Computed values

At the r²SCAN+rVV10 level, BeCdSn2As4 (space group I-4, no. 82) shows a formation energy of -0.20 eV per atom.

According to PET-MAD, the Mo5GeB2(001) surface (space group I4/mcm, no. 140) has an adsorption energy of whole CO by a learned potential, which relaxed the structures of -2.66 eV.

According to r²SCAN+rVV10, Sc2Fe3Ru (space group P63/mmc) has a largest atomic moment of 2.63 μB, a magnetisation of 0.81 T, a size of the spin polarisation at Fermi level of 18 % and a lead of parallel spins over the best other order of 35 meV per magnetic atom.

At the DFT-HSE06 level, GeSiO4 (space group Cmcm, no. 63) shows a theoretical band gap of 4.49 eV.

At the DFT-r2SCAN level, Lu4MnS7 (space group C2/m, no. 12) shows a shear modulus of 35 GPa and a Young's modulus of 92 GPa.

At the DFT-HSE06 level, normal spinel Mg2SnO4 shows a theoretical least direct gap of 3.83 eV, a density of 4.89 g/cm³ and an energy above competing phases of 40 meV/atom. Experiment gives it a density of 4.74 g/cm³.

According to r²SCAN+rVV10, Ba4Rh (space group Cmmm, no. 65) has a shear modulus of 5 GPa and a Young's modulus of 13 GPa.

According to DFT-r2SCAN, the (112) surface of TmLuOs (space group Pnma) has a surface energy of 1.33 J/m².

According to DFT-r2SCAN, the (51-1) surface of Ag8GaAl2 (space group C2/m) has a surface energy of 0.89 J/m².

At the DFT-r2SCAN level, LaNi2GeAs (space group P4/nmm, no. 129) shows a net magnetic moment of 0.00 μB per atom.

At the r²SCAN+U+rVV10 level, the (11-1) surface of Na2Mn(SO4)2 (space group C2/c) shows a surface energy of 0.54 J/m².

At the r²SCAN+rVV10 level, the Au2TiAl(211) surface (space group Fm-3m, no. 225) shows a work function of 4.37 eV.

At the DFT-r2SCAN level, the Cd4Ta2O9(0001) surface (space group P-3c1, no. 165) shows a semilocal electron affinity of 2.87 eV and a semilocal ionisation energy of 5.70 eV.

According to r²SCAN+U, Li2MnF4 (space group C2/c, no. 15) has a density of 3.16 g/cm³ and an energy above competing phases of 35 meV/atom.

According to DFT-r2SCAN, the LuScTa2O8(110) surface (space group P2, no. 3) has a surface energy of 1.37 J/m².

At the DD-RSH-CAM, as a correction to r²SCAN+rVV10 level, the AgAsF6(100) surface (space group Fm-3m, no. 225) (remark: the crystal distorts in a learned potential) shows an ionisation energy by DD-RSH-CAM of 11.41 eV and an electron affinity by DD-RSH-CAM of 3.01 eV.

At the DFT-r2SCAN level, CoNiAs2 (space group P-3m1, no. 164) shows a volume of 13.8 Å³ per atom.

According to r²SCAN+rVV10, the (103) surface of ThNbGe2 (space group Pnma) has a work function of 3.95 eV.

At the r²SCAN+rVV10 level, Li5BaAg2 (space group Immm, no. 71) shows a bulk modulus of 20 GPa.

According to DFT-r2SCAN, Ni4Au2Si7 (space group C2/m, no. 12) has a shear modulus of 73 GPa and a Young's modulus of 191 GPa.

According to DFT-r2SCAN, the (110) surface of chalcopyrite MgSiAs2 (space group I-42d) has a surface energy of 0.73 J/m².

According to r²SCAN+rVV10, La2SnTe (space group R-3m, no. 166) (elements: metals) has an energy of the cheapest swap of two unlike atoms of 0.11 eV.

At the the Bethe-Salpeter equation (on r²SCAN's bands) level, Mg3SeS2 (space group Cc) shows a binding energy of the lowest singlet exciton by the Bethe-Salpeter equation of 0.242 eV, a height of the first bright exciton above the lowest singlet of 0.000 meV, a separation of the lowest singlet from the first that isn't dark of 0.000 meV, a total oscillator strength of the first bright exciton of 0.79 per nm³, a best-polarised oscillator strength of the first bright exciton of 2.4 per nm³ and a height of the lowest singlet exciton above the lowest triplet of 23.0 meV.

At the DFT-r2SCAN level, the LuSc2N3(10-12) surface (space group P-3m1, no. 164) shows an ionization potential of 3.48 eV.

At the DFT-r2SCAN level, the L12 TaRh3(110) surface (space group Pm-3m, no. 221) (slab: large) shows an adsorption energy of H2O by r2SCAN of -0.73 eV, an adsorption energy of NH3 by r2SCAN of -1.05 eV and an adsorption energy of H2O less that of NH3 by r2SCAN of 0.316 eV.

According to DFT-r2SCAN, Ta11Pt4 (space group P42/mnm) has a formation energy of -0.47 eV per atom.

At the an estimate of Ce³⁺'s light (r²SCAN+U ΔSCF and a learned potential's force constants) level, Sr3Ga2N4 (space group Pnna, no. 52) shows an estimated Stokes shift of Ce³⁺ of 0.26 eV and an estimated width of each of Ce³⁺'s two emission bands at 300 K of 206 meV.

At the DFT-r2SCAN level, the BaPd3Zn2(11-21) surface (space group P6/mmm, no. 191) shows a surface energy of 1.06 J/m².

According to DFT-r2SCAN, V15AuC8 (space group Cm) has a volume of 11.0 Å³ per atom.

At the DFT-r2SCAN level, BiSc6Se5 (space group C2/m, no. 12) shows a bulk modulus of 82 GPa.

At the DFT-r2SCAN level, the hcp Sc(20-23) surface shows a work function of 3.07 eV. As measured, Sc (hcp, P63/mmc) has a work function of 3.5 eV.

According to DFT-HSE06, stannite Cu2ZnSiTe4 (space group I-42m, no. 121) has a theoretical band gap of 1.02 eV. Experimentally, it has a band gap of 1.47 eV (stannite, 300 K, direct).